First-principles data

cubic TiS2 (Fd-3m) / r2SCAN / energy of formation -1.48 eV per atom [measured: TiS2 (P-3m1): formation enthalpy -407 kJ/mol (powder, thermochemical tables of Kubaschewski et al.)]